First-principles data

1. HfZrS₂Se₂ [C2/m, #12]: r²SCAN+rVV10 theoretical minimum direct energy gap 0.759 eV
2. TlGaSSe [P6₃mc, #186], under uniaxial strain of +3.6% in the [112̄0] direction: r²SCAN+rVV10 theoretical minimum direct energy gap 0.380 eV
3. Zn₃Hg₂S₄Te [Imm2, #44]: HSE theoretical minimum direct energy gap 0.852 eV
4. Pb2AuO2I [R-3m]: AM05 theoretical minimum direct energy gap 1.813 eV
5. Sr2ZrTiO6 [P4/mmm]: revTPSS theoretical minimum direct energy gap 2.208 eV
6. K2O [Pnma]: DD-r²SCANH theoretical minimum direct energy gap 5.127 eV
7. MgSnSe₂ [P4/nmm, #129]: r²SCAN theoretical minimum direct energy gap 0.405 eV
8. Ag₆SeO₆ [R3̄, #148], (112̄0) biaxial strain, ε = +1%: HSE theoretical minimum direct energy gap 1.356 eV, E_strained − E_unstrained 0.429 meV per atom, average of the two in-plane principal stresses (tension taken as positive) 0.647 GPa
9. Cs₂CaMn₂Te₄ [C2/m, #12]: r²SCANh theoretical minimum direct energy gap 2.955 eV, largest atomic spin magnetic moment 4.404 Bohr magnetons
10. SrGaSiH [P3m1, #156], (101̄0) biaxial strain, ε = -2.4%: HSE theoretical minimum direct energy gap 1.627 eV, E_strained − E_unstrained 8.541 meV per atom, average of the two in-plane principal stresses (tension taken as positive) -3.106 GPa
11. In₅AlP₅As [P3m1, #156], cell parameters taken from In₅AlP₅Sb: evGW0@PBEsol theoretical minimum direct energy gap 0.798 eV
12. Be₂SnGePAs₃ [P1, #1], at p = 0.5 GPa: HSE theoretical minimum direct energy gap 1.621 eV, direction-averaged hole mass mh (harmonic mean) 0.205 m_e
13. C₈H₉NS [P1̄, #2]: SCC-DFTB+LJ (tight binding) theoretical minimum direct energy gap 2.383 eV
14. Pb5S2SeTe2 [C2/m]: HSE theoretical minimum direct energy gap 0.978 eV
15. CsCl-type SrTe [Pm-3m]: HSE theoretical minimum direct energy gap 1.062 eV, direction-averaged hole mass mh (harmonic mean) 0.271 m_e, median ħω of optical transitions 5.212 eV [expt.: SrTe (Fm-3m): smallest direct gap = 3.6 eV (optical spectroscopy)]
16. TiMnO₃ [R3c, #161], at p = 5 GPa: LDA+U theoretical minimum direct energy gap 2.110 eV